First-principles data

crystal; symmetry; functional; result; experiment
rhombohedral BaZn(CO3)2; R-3c; r2SCAN meta-GGA; enthalpy of formation -1.99 eV/atom; -
tetragonal manganese nickel germanide Mn2Ni3Ge; I4/mmm; r2SCAN meta-GGA; magnetic moment 1.56 μB/atom; -
rhombohedral chromium tungsten oxide Cr3WO6; R-3; r2SCAN+U; magnetic moment 1.20 μB/atom; -
B2 CoBe; -; r2SCAN meta-GGA; "largest site-resolved magnetic moment 0.51 μ_B; magnetisation μ0M 0.31 T; absolute spin polarisation at the Fermi level 64 %"; -
tetragonal Mn2OCl4; I4_1/amd; r2SCAN+U; "largest site-resolved magnetic moment 3.12 μ_B; magnetisation μ0M 0.00 T; absolute spin polarisation at the Fermi level 0.0 %; energy change from FM to the most stable non-FM ordering -25 meV per magnetic atom"; -
half-Heusler MnNiAs; -; r2SCAN meta-GGA; misfit strain for the best simple symmetry-preserving match to MgAl2O4(001) 1.9 %; -
Ca9Sb2As4O2; I4/m; r2SCAN+rVV10; magnetic moment 0.00 μB/atom; -
trigonal manganese monoarsenide (MnAs); P3m1; r2SCAN meta-GGA; average volume per atom 18.8 Å³ per atom; MnAs (Pnma): volume 16.73 Å³/atom (diffraction)